Calculated properties

crystal & symmetry & case & functional & remark & result & measured \\
\hline
PdAgO2 & Pmna & - & HSE06 & doubtful: a missing or small moment may come from starting with too little spin, or none & density of states within about 0.2 eV of the Fermi energy 0.302 states/eV per atom & - \\
HfPdAgSi2 & I-4m2, No. 119 & - & LAK & - & density of states within about 0.2 eV of the Fermi energy 0.289 states/eV per atom & - \\
Mg2Pd3Zn & P4/mmm, No. 123 & - & r2SCAN+rVV10 & - & density of states within about 0.2 eV of the Fermi energy 0.280 states/eV per atom & - \\
Heusler TiCu2Al & - & +1% biaxial strain in the (110) plane & r2SCAN & - & density of states within about 0.2 eV of the Fermi energy 0.404 states/eV per atom; mean Fermi speed 5.258 10⁵ m/s; ΔE vs. the undeformed cell 2.381 meV per atom; average in-plane normal stress (+ tensile, − compressive) 2.822 GPa & - \\
La2Pd2PBiO2 & P4mm, No. 99 & at 5 GPa & r2SCAN+D3(BJ)-ATM & - & density of states within about 0.2 eV of the Fermi energy 0.417 states/eV per atom & - \\
NbRuGe & P-6m2, No. 187 & - & PBEsol+SOC & - & density of states within about 0.2 eV of the Fermi energy 0.510 states/eV per atom; mean Fermi speed 5.539 10⁵ m/s & - \\
Y2Si3Al3 & Pmmm & on the lattice of Y2Ga3Al3 & r2SCAN & - & density of states within about 0.2 eV of the Fermi energy 0.429 states/eV per atom & - \\
FeRu3 & C2/m, No. 12 & - & r2SCAN & not the ground state & density of states within about 0.2 eV of the Fermi energy 1.015 states/eV per atom; mean Fermi speed 3.968 10⁵ m/s; spin polarization around the Fermi energy 9.01 %; largest local spin magnetic moment μ_spin 2.961 μ_B & - \\
TiRhAg2 & I4/mmm, No. 139 & at 4.5 GPa & r2SCAN & - & density of states within about 0.2 eV of the Fermi energy 0.408 states/eV per atom; mean Fermi speed 4.134 10⁵ m/s & - \\
CaAlSi & Imma, No. 74 & - & SG4 & - & density of states within about 0.2 eV of the Fermi energy 0.376 states/eV per atom & - \\
WRu3Si4 & R3, No. 146 & - & optB88-vdW & - & density of states within about 0.2 eV of the Fermi energy 0.581 states/eV per atom & - \\
PdPtSi2 & Pmc21 & - & PBEsol & - & density of states within about 0.2 eV of the Fermi energy 0.263 states/eV per atom; G_H 74.61 GPa; Hill Young's modulus E_H 197.1 GPa; Hill-averaged Poisson ratio 0.321; longitudinal acoustic velocity (polycrystalline average) 5.291 km s⁻¹; transverse acoustic velocity v_T in polycrystalline form 2.720 km s⁻¹ & - \\
CaAg4P2 & Cmmm, No. 65 & at 5 GPa & TPSS & - & density of states within about 0.2 eV of the Fermi energy 0.246 states/eV per atom & - \\
Sc2TaPt3 & Immm & - & SOGGA11 & - & density of states within about 0.2 eV of the Fermi energy 0.490 states/eV per atom & - \\
Sn2Si7C & R3m, No. 160 & +1.5% biaxial strain in the (0001) plane, other dimensions held & LDA & - & density of states within about 0.2 eV of the Fermi energy 0.102 states/eV per atom; ΔE vs. the undeformed cell 5.704 meV per atom; average in-plane normal stress (+ tensile, − compressive) 3.037 GPa & - \\
Ti3Mo & Immm & - & HSE06 & - & density of states within about 0.2 eV of the Fermi energy 0.869 states/eV per atom; mean Fermi speed 3.470 10⁵ m/s & - \\
La2GaAl2Ge & P-6m2 & - & WC & - & density of states within about 0.2 eV of the Fermi energy 0.440 states/eV per atom & - \\
L12 HfIr3 & - & at 2 GPa & vdW-DF-cx & - & density of states within about 0.2 eV of the Fermi energy 0.693 states/eV per atom; mean Fermi speed 5.104 10⁵ m/s & - \\
NbV2 & Fd-3m, No. 227 & - & r2SCAN+rVV10 & - & density of states within about 0.2 eV of the Fermi energy 1.502 states/eV per atom & - \\
Ta7Pt & I4/mmm & -1% uniaxial strain along [100] & OFR2 & - & density of states within about 0.2 eV of the Fermi energy 0.706 states/eV per atom & - \\
D019 Fe3Ga & P63/mmc, No. 194 & +1.6% biaxial strain in the (10-10) plane & HSE06 & - & density of states within about 0.2 eV of the Fermi energy 0.397 states/eV per atom; spin polarization around the Fermi energy -30.10 %; largest local spin magnetic moment μ_spin 3.111 μ_B & unstrained Fe3Ga (Fm-3m): ordered moment = 2.5 μB (for Fe) \\
TiRuCuSn & I-4m2, No. 119 & - & HSE06 & - & density of states within about 0.2 eV of the Fermi energy 0.703 states/eV per atom; mean Fermi speed 2.451 10⁵ m/s & - \\
IrPtCu2Al4 & Cmm2, No. 35 & - & r2SCAN+SOC & - & density of states within about 0.2 eV of the Fermi energy 0.262 states/eV per atom & - \\
L21 MnCo2Ge & - & at 2.5 GPa & PBEsol & - & density of states within about 0.2 eV of the Fermi energy 0.313 states/eV per atom; mean Fermi speed 5.139 10⁵ m/s; spin polarization around the Fermi energy 97.53 %; largest local spin magnetic moment μ_spin 2.973 μ_B & MnCo2Ge (Fm-3m) at ambient pressure: ordered moment = 3.25 μB (for Mn, XMCD) \\